{"formula": "Zr3W2Si3", "sg": "P63/mcm", "xc": "DFT-PBE", "volume [Å³ per atom]": 17.1}
{"formula": "CaPb3", "sg": "Pm-3m", "xc": "DFT-PBEsol", "volume [Å³ per atom]": 28.8, "experiment": "volume = 29.25 Å³/atom (diffraction)"}
{"formula": "monoclinic W₂Mo₂S₇Se", "sg": "Pm", "case": "(001) in-plane biaxial strain of -1%", "xc": "PBE+D3(BJ)", "volume [Å³ per atom]": 17.3}
{"formula": "InAl2Sb3", "sg": "Cm", "xc": "MACE-MPA-0 (machine-learned potential)", "volume [Å³ per atom]": 31.8}
{"formula": "orthorhombic Mo₂S₃Se", "sg": "Pmn2₁", "xc": "PBE+D3(BJ)", "volume [Å³ per atom]": 17.9}
{"formula": "trigonal InGa₃Se₃S", "sg": "P3m1", "xc": "DFT (LDA)", "volume [Å³ per atom]": 23.9}
{"formula": "orthorhombic Y₂In₃GaN₆", "sg": "Pmm2", "case": "at 4 gigapascals", "xc": "DFT (LDA)", "volume [Å³ per atom]": 12.3}
{"formula": "arsenopyrite-type CoSb₂", "case": "(001) in-plane biaxial strain of +3%", "xc": "DFT-PBEsol", "volume [Å³ per atom]": 20.4}